Q: What does HSE06@PBE give for orthorhombic ZnSiN2 (Pna21) (+1.5% uniaxial strain along [100], other dimensions held)?
A: The calculated E_gap is 4.79 eV.

As measured, NbP (I41md) has a C44 of 109 GPa (tetragonal non-centrosymmetric, single crystal, 77 K, ultrasound pulse-echo).
Q: What does rev-vdW-DF2 give for niobium phosphide (No. 109)?
A: The elastic stiffness constant C44 is 104.2 GPa, the Poisson's ratio ν_H in the Hill approximation is 0.257, the polycrystalline longitudinal elastic wave velocity v_l is 7.234 km/s, the aggregate shear-wave velocity V_S is 4.135 km/s and the Debye temperature from elastic constants is 543.1 K.

Q: What does AM05 give for zirconium titanate (No. 51) (biaxially strained by -3% in the (001) plane)?
A: The volume is 12.6 Å^3/atom.

Q: What does DFT (PBEsol) give for 2H-SiGe?
A: The G_Hill is 55.95 GPa, the modulus of elasticity (Hill average) is 136.7 GPa and the ΔE relative to R3 is 6.41 meV atom⁻¹.

Q: What does DFT-LDA give for a nanosheet of SnSSe?
A: The electron affinity is 5.44 eV.

Q: What does DFT (PBEsol) give for Sr2ZrTiO6 (P4/mbm)?
A: The volume is 12.7 Å^3/atom.

Q: What does r2SCAN meta-GGA give for GaIn3N4 (No. 215)?
A: The volume is 14.4 Å^3/atom.

Q: What does PET-MAD-S 1.6 (machine-learned potential) give for TiSiC2 (No. 186) (biaxially strained by -3% in the (0001) plane)?
A: The lowest Γ-point phonon frequency excluding acoustic modes (imaginary reported as negative) is 111.2 1/cm.

Task: estimate the PBE+rVV10L result for Ba2ZrHfO6 (No. 225).
Answer: electron effective mass 0.49 m_e

Task: estimate the MACE-MPA-0 (machine-learned potential) result for RuIr2NbO8 (No. 65).
Answer: bulk modulus 238 GPa

Task: estimate the DFT (PBEsol) result for TiRuO4 (No. 14) (under +1.12% shear between [001] and [010]).
Answer: magnetic moment per atom 0.07 μ_B/atom

Task: estimate the DFT-LDA result for Mg3ZnO4 (No. 123).
Answer: bulk modulus 171 GPa

Q: What does AM05 give for La2YLuO6 (No. 156) (+0.5% [0001] uniaxial strain)?
A: The electron effective mass is 1.05 m_e.

Task: estimate the SevenNet-l3i5 (machine-learned potential) result for a nanosheet of GeSSe.
Answer: enthalpy of formation -0.17 eV per atom

Q: What does DFT (PBE) give for In2Ga2NAs3 (No. 6) (biaxially strained by +0.5% in the (100) plane)?
A: The volume is 23.0 Å^3/atom.

Task: estimate the DFT (PBEsol) result for CdMnTe2 (Cm) (-1.5% uniaxial strain along [100]).
Answer: direction-averaged hole mass m_h (harmonic mean) 0.484 m_e, highest spin moment of any atom 3.998 μ_B, strain-induced change in total energy 0.813 meV atom⁻¹ and σ_uniaxial (tensile > 0) -0.515 GPa

Q: What does DFT-LDA give for GaBNP (No. 156) (constrained to the AlBNP lattice)?
A: The electronic DOS in a window of about ±0.2 eV centered on the Fermi energy is 0.209 states/eV per atom.

In the lab, PbS (Fm-3m) shows a shear modulus of 32.6 GPa (galena, 293 K), a Young's modulus of 70.4 GPa (ultrasonic pulse echo), a C11 of 127 GPa (rock salt, 300 K), a C12 of 28.9 GPa (galena, 298 K) and a C44 of 23 GPa (300 K).
Task: estimate the r2SCAN meta-GGA result for galena (lead sulfide).
Answer: G_Hill 33.53 GPa, modulus of elasticity (Hill average) 84.93 GPa, elastic stiffness constant C11 146.3 GPa, elastic stiffness constant C12 17.79 GPa and elastic stiffness constant C44 21.01 GPa

Task: estimate the MACE-MPA-0 (machine-learned potential) result for Te2MoO9 (No. 65).
Answer: volume 15.1 Å^3/atom

Q: What does PET-OMat-S (machine-learned potential) give for KHg4As3 (No. 123) (remark: doubtful: it relaxed to a cell whose proportions differ from the given one's by over 8%)?
A: The lowest Γ-point phonon frequency excluding acoustic modes (imaginary reported as negative) is 16.65 1/cm.

Q: What does MACE-MPA-0 (machine-learned potential) give for BaTiO3 (Amm2) (+3.6% biaxial strain in the (001) plane, other dimensions held)?
A: The strain-induced change in total energy is 30.83 meV atom⁻¹ and the mean in-plane stress σ_∥ (positive = tensile) is 9.123 GPa.

Task: estimate the PW91 result for HgIn2As2Br2 (C2).
Answer: calculated E_gap 0.98 eV

Experimentally, unstrained CsLiH4SO5 (Cm) has a volume of 12.84 Å³/atom (diffraction).
Task: estimate the DFT (PBE) result for CsLiH4SO5 (No. 8) (biaxially strained by -1.5% in the (001) plane).
Answer: volume 13.1 Å^3/atom

Q: What does DFT (PBE) give for CdCO3 (R-3c) (on the lattice of MnCO3)?
A: The G_Hill is 35.90 GPa, the modulus of elasticity (Hill average) is 100.4 GPa, the elastic stiffness constant C11 is 269.9 GPa, the elastic stiffness constant C12 is 167.5 GPa and the elastic stiffness constant C13 is 145.5 GPa.